* monoclinic Zn₂MgTe₃ (010) [#9], film thickness 6.6 Å: r2SCAN calculated minimum direct energy gap 2.529 eV
* tetragonal AgKSe (100) [#129], film thickness 17.8 Å: HSE06 calculated minimum direct energy gap 1.341 eV
* BiAsS3 [Pnma], (010) surface, 7.5 Å film: PBEsol calculated minimum direct energy gap 1.274 eV
* CdCl2-type MgCl₂, 2D sheet, thickness of 2 layers: r2SCAN+D3(BJ) calculated minimum direct energy gap 6.933 eV; vs lab value: bulk MgCl2 (R-3m): band gap = 9.2 eV
* Cs6AlSb3 [P21/m]: HSE06 calculated minimum direct energy gap 1.212 eV
* monoclinic ordered InP₀.₆As₀.₄ (100) [#5], film thickness 18.8 Å: rSCAN calculated minimum direct energy gap 1.005 eV; vs lab value: InP0.6As0.4 (alloy, F-43m): band gap = 0.93 eV (film, 4 K, photoluminescence)
* Ca2MgS3 [Immm], (001) surface, 11.6 Å film: HSE06 calculated minimum direct energy gap 3.319 eV
* orthorhombic SnAg₂Se₃ [#43]: N12-SX calculated minimum direct energy gap 0.219 eV
* orthorhombic GaAgO₂ (010) [#33], film thickness 3.5 Å: HSE06 calculated minimum direct energy gap 2.718 eV; vs lab value: bulk GaAgO2 (Pna21): band gap = 2.19 eV (powder)
* AlCl3 [R-3], sheet, 1 layer: HSE06+D3 calculated minimum direct energy gap 7.147 eV
* hexagonal SrAs₂O₆ (101̄1) [#193], film thickness 5.9 Å: HSE03 calculated minimum direct energy gap 4.790 eV
* tetragonal Na₅HCl₄ (100) [#139], film thickness 3.9 Å: r2SCAN calculated minimum direct energy gap 4.679 eV